Computed values

Within GGA-PBEsol, ordered RbCl<sub>0.25</sub>Br<sub>0.75</sub> (Pm-3m) (+1.2% [110] uniaxial strain) is found to have a lowest zone-center optical phonon frequency (negative if imaginary) of 31.61 cm⁻¹. Within GW (G0W0@r2SCAN), Sc<sub>8</sub>S<sub>5</sub>O<sub>7</sub> (C2) is found to have a theoretical band gap E<sub>g</sub> of 3.45 eV. AlGa3Te6 (P1) was studied in evGW0@r2SCAN, where its theoretical band gap E<sub>g</sub> equals 1.21 eV. ordered Ga<sub>0.2</sub>Al<sub>0.8</sub>P<sub>0.2</sub>As<sub>0.8</sub> (Imm2) was studied in DD-RSH-CAM, where its theoretical band gap E<sub>g</sub> equals 2.31 eV. ScLaYAg (P4mm) was studied in PET-OMat-S (machine-learned potential), where its bulk elastic modulus equals 38 GPa. Within PBEsol+D3(BJ), NaSbTe<sub>2</sub> (R3m) (remark: doubtful: it includes the strain energy of another functional's geometry) is found to have a formation enthalpy of -0.38 eV atom⁻¹. Within DFT-LDA, HfS<sub>3</sub> (P2<sub>1</sub>/m) is found to have a lowest zone-center optical phonon frequency (negative if imaginary) of 77.40 cm⁻¹. Experiment gives unstrained MoO3 (α) a band gap of 3.0 eV (approximate, reported values vary from 2.7 to 3.2 eV). Within HSE, MoO<sub>3</sub>-II (P2<sub>1</sub>/m) (+1.5% [001] uniaxial strain) is found to have a theoretical band gap E<sub>g</sub> of 3.26 eV. Pb<sub>2</sub>MgSnSe<sub>4</sub> (P2/m) was studied in DFT-LDA (remark: without LO-TO splitting), where its highest-frequency Γ mode without LO–TO splitting equals 194 cm⁻¹. Within HSE, Nb<sub>3</sub>Co<sub>2</sub>Ga<sub>3</sub> (P-62m) is found to have a V/N of 15.2 Å3/atom. Within HSE, CrB-type ScSi (Cmcm) is found to have a lowest zone-center optical phonon frequency (negative if imaginary) of 192.5 cm⁻¹. Hf<sub>4</sub>SnPbAs<sub>6</sub> (I-42m) was studied in r²SCAN, where its V/N equals 20.5 Å3/atom. Within PBEsol+SOC, MoCu2Ni (P4/mmm) (on the lattice of MoRu2Ni) is found to have a density of states within about 0.2 eV of the Fermi energy of 1.147 states/eV per atom, a max. atomic spin moment m<sub>s</sub> of 1.196 Bohr magnetons and a largest single-atom μ<sub>orb</sub> (magnitude) of 0.063 Bohr magnetons. Within optB88-vdW, InBiS<sub>3</sub> (Cmc2<sub>1</sub>) is found to have a m<sub>h</sub>* (harmonic average over directions) of 0.803 m0. Ba<sub>2</sub>Ga<sub>3</sub>Si (P6/mmm) (biaxially strained by -2% in the (11-20) plane) was studied in GGA-PBEsol, where its density of states within about 0.4 eV of the Fermi energy equals 0.518 states/eV per atom, its elastic strain energy equals 7.224 meV/atom and its ⟨σ<sub>∥</sub>⟩ (tension positive) equals -2.267 GPa. Mg<sub>3</sub>PtPd<sub>2</sub> (P4/mmm) was studied in HISS, where its density of states within about 0.4 eV of the Fermi energy equals 0.208 states/eV per atom. ordered Cd<sub>0.25</sub>Mg<sub>0.75</sub>Se<sub>0.25</sub>Te<sub>0.75</sub> (R3m) (at a pressure of 2 GPa) was studied in SCAN+rVV10, where its V/N equals 30.5 Å3/atom. Within r²SCAN, rhombohedral LaAlO<sub>3</sub> (R-3c) (-0.8% [0001] uniaxial strain) is found to have an elastic strain energy of 0.869 meV/atom and a σ<sub>uniaxial</sub> (tensile > 0) of -3.196 GPa. Within r²SCAN, Sc4AlN5 (Immm) (remark: doubtful) is found to have an electron effective mass m* of 0.29 m0. ordered YHf<sub>0.5</sub>Ti<sub>1.5</sub>Ir<sub>2</sub> (C222) (-0.8% [100] uniaxial strain) was studied in HSE, where its theoretical band gap E<sub>g</sub> equals 0.00 eV. In experiments on unstrained YVO4 (I41/amd), the highest zone-centre phonon is 892 cm⁻¹ (Raman scattering). Within GGA-PBEsol, YVO4 (I41/amd) (+0.5% uniaxial strain along [001]) (remark: without LO-TO splitting) is found to have a highest-frequency Γ mode without LO–TO splitting of 900 cm⁻¹. Within DFT-LDA, YHf<sub>2</sub>TaO<sub>8</sub> (I-4m2) is found to have a V/N of 13.1 Å3/atom. Within GGA-PBEsol, InPd (P63/mmc) is found to have a density of states within about 0.2 eV of the Fermi energy of 0.347 states/eV per atom and an average v<sub>F</sub> of 9.405 10⁵ m/s. FeCo<sub>2</sub>InGa<sub>3</sub> (C2/m) was studied in HISS (remark: doubtful), where its V/N equals 15.8 Å3/atom. Cs3AuBr2 (I4/mmm) (on the lattice of Cs3AuI2) was studied in GGA-PBEsol, where its lowest zone-center optical phonon frequency (negative if imaginary) equals 19.93 cm⁻¹. Within DFT-LDA, RbGeP (R3m) is found to have a theoretical smallest valence-to-conduction band gap at the same k-point of 0.627 eV. VSe<sub>2</sub> (R3m) was studied in DFT-LDA, where its net magnetization equals 0.09 Bohr magnetons per atom. Ca<sub>4</sub>ZnO<sub>5</sub> (I4) (+3.6% shear deformation between [001] and [110]) was studied in HSE06+BSE, where its n at 589 nm including e–h interaction equals 2.048. Within MACE-MPA-0+D3(BJ) (machine-learned potential), H<sub>2</sub>HgNCl (Pmma) (+1% [010] uniaxial strain) is found to have a V/N of 15.7 Å3/atom. LaAuZnSb<sub>2</sub> (P3m1) was studied in HSE, where its elastic stiffness c33 equals 76.42 GPa, its elastic stiffness c44 equals 23.12 GPa, its ν (Hill average) equals 0.276, its aggregate compressional wave velocity V<sub>P</sub> equals 3.570 km s⁻¹, its polycrystalline shear wave velocity equals 1.987 km s⁻¹ and its elastic-constant Debye temperature T<sub>D</sub> equals 217.1 K. Within HISS, HgMg<sub>5</sub>S<sub>4</sub>Te<sub>2</sub> (R3) is found to have an electron effective mass m* of 0.28 m0. Within DD-r2SCANH, ordered InSe<sub>2.5</sub>S<sub>0.5</sub> (P1) (-1% [001] uniaxial strain) is found to have a theoretical smallest valence-to-conduction band gap at the same k-point of 1.673 eV.